First-principles data

Crystal, Space group, Case, experimental value, Functional, Remark, Highest optical phonon frequency at Γ [cm^-1]
CuHg2BSe4, I-4, -, -, GGA-PBEsol, without LO-TO splitting, 545
BaS2, I4/mcm, -, "BaS2 (C2/c): highest zone-centre phonon = 474 cm⁻¹ (nanostructure, Raman)", GGA-PBEsol, without LO-TO splitting, 474
ZrTaSi, Imma, -, -, PET-OMAD-S (machine-learned potential), without LO-TO splitting, 418
Ta3Te, Pm-3n, -, -, GGA-PBEsol, without LO-TO splitting, 229
MgTeO4, I-4, on the lattice of MgSeO4, -, SevenNet-0 (machine-learned potential), without LO-TO splitting, 798
CdHg4SeTe4, R3m, -, -, Stillinger-Weber (force field), without LO-TO splitting, 218
L12 MnNi3, Pm-3m, -1% uniaxial strain along [110], -, r²SCAN, without LO-TO splitting, 304
La2NiGaC, P4/mmm, -, -, GGA-PBEsol, without LO-TO splitting, 812
MnNi2Ga, P4/mmm, on the lattice of MnIr2Ga, -, HSE, without LO-TO splitting, 227
W2Mo, Cmcm, -, -, MACE-MPA-0 (machine-learned potential), without LO-TO splitting, 237
SnGe4SSe4, R3m, -, -, GGA-PBEsol, doubtful: it relaxed to a cell whose proportions differ from the given one's by over 8%; without LO-TO splitting, 231
In5GaSe3S3, P3m1, +1.5% biaxial strain in the (0001) plane, -, HSE06+D3(BJ), without LO-TO splitting, 288
In2Al2P3Sb, R3m, +1% biaxial strain in the (11-20) plane, -, PET-OMat-S (machine-learned potential), without LO-TO splitting, 411
Li5YO4, C2/m, -, -, r²SCAN, without LO-TO splitting, 664
GaB4N3P2, Cm, -, -, GGA-PBEsol, without LO-TO splitting, 1225
ordered PbS0.2Se0.8, R3m, on the lattice of Hg5SSe4, -, GGA-PBEsol, without LO-TO splitting, 242
ZrAgAl, P-6m2, -1.5% uniaxial strain along [0001], -, HSE, without LO-TO splitting, 300
BiIn2SbTe6, Pm, "+3% biaxial strain in the (001) plane, other dimensions held", -, r²SCAN+D3(BJ), without LO-TO splitting, 152
PtPd2Li, P4/mmm, -, -, PET-MAD-S 1.6 (machine-learned potential), without LO-TO splitting, 372
In3Ga5Se5S3, P3m1, at 1 GPa, -, rVV10, without LO-TO splitting, 301
Y3LuCo4, Cm, at 7.5 GPa, -, GGA-PBEsol, without LO-TO splitting, 277
Hf2SnSb3, P-4m2, +1.5% biaxial strain in the (100) plane, -, r²SCAN, without LO-TO splitting, 195
PbSnSSe, R-3m, "-3% biaxial strain in the (0001) plane, other dimensions held", -, GGA-PBEsol, without LO-TO splitting, 241
SrPbSe2, P4/mmm, -, -, PET-OMAD-S (machine-learned potential), without LO-TO splitting, 151
Ag3Cu, Pm-3m, -, -, GGA-PBEsol, without LO-TO splitting, 193
ZrCuSi2, P4/nmm, on the lattice of ZrCuGe2, -, MACE-MPA-0 (machine-learned potential), without LO-TO splitting, 274
BaLa2Zn3, P4/mmm, -, -, PET-MAD-S 1.6 (machine-learned potential), without LO-TO splitting, 110
La3InS, Pm-3m, -, -, GGA-PBEsol, without LO-TO splitting, 366
MgAgBi, P4/nmm, -, -, PET-MAD-S 1.6 (machine-learned potential), without LO-TO splitting, 173
Zr3InN, Pm-3m, -, -, r²SCAN, without LO-TO splitting, 482
RbCsZn2As2, P-3m1, -, -, HSE, without LO-TO splitting, 229
Ca3AlN3, P4/mmm, +2% uniaxial strain along [001], -, SG4, without LO-TO splitting, 935